HSE06@PBE run on SiGe2N4 (P2_1/m, monoclinic), +2% biaxial strain in the (010) plane finished: calculated smallest direct gap = 3.949 eV
HSE06@PBE run on B6N5P (R32, rhombohedral) finished: calculated smallest direct gap = 2.819 eV
HSE06@PBE run on Ge2Ga2O5 (P-3m1) finished: calculated smallest direct gap = 1.747 eV
GW (G₀W₀@PBE) run on CdI2-type hafnium diselenide, +1% biaxial strain in the (0001) plane, other dimensions held finished: calculated smallest direct gap = 2.082 eV [experimental value: unstrained HfSe2 (1T, P-3m1): smallest direct gap 2.02 eV (reflectivity)]